GGA-PBEsol run on roquesite (copper indium sulfide) (remark: without LO-TO splitting) finished: highest Γ-point phonon frequency = 319 cm⁻¹; vs measured: highest zone-centre phonon 328 cm⁻¹ (infrared spectroscopy)
PET-MAD-S 1.6 (machine-learned potential) run on AlCNW (P3m1) (remark: without LO-TO splitting) finished: highest Γ-point phonon frequency = 738 cm⁻¹
GGA-PBEsol run on half-Heusler FeSbTa (remark: without LO-TO splitting) finished: highest Γ-point phonon frequency = 278 cm⁻¹
GGA-PBE run on rock-salt cesium chloride (Fm-3m) (remark: without LO-TO splitting) finished: highest Γ-point phonon frequency = 87 cm⁻¹; vs measured: CsCl (Pm-3m): highest zone-centre phonon 101 cm⁻¹ (film, far-infrared transmission)
GGA-PBEsol run on α-MgH2 (P42/mnm) (remark: without LO-TO splitting) finished: highest Γ-point phonon frequency = 1479 cm⁻¹
GGA-PBEsol run on Cs2AgSbCl6 double perovskite (Fm-3m), at 2 GPa (remark: without LO-TO splitting) finished: highest Γ-point phonon frequency = 296 cm⁻¹; vs measured: Cs2AgSbCl6 (Fm-3m) at ambient pressure: highest zone-centre phonon 288 cm⁻¹ (powder, Raman)
PET-OMAD-S (machine-learned potential) run on tungsten diarsenide (C2/m) (remark: without LO-TO splitting) finished: highest Γ-point phonon frequency = 291 cm⁻¹
MACE-MPA-0 (machine-learned potential) run on HfZrN2 (P4/mmm) (remark: without LO-TO splitting) finished: highest Γ-point phonon frequency = 455 cm⁻¹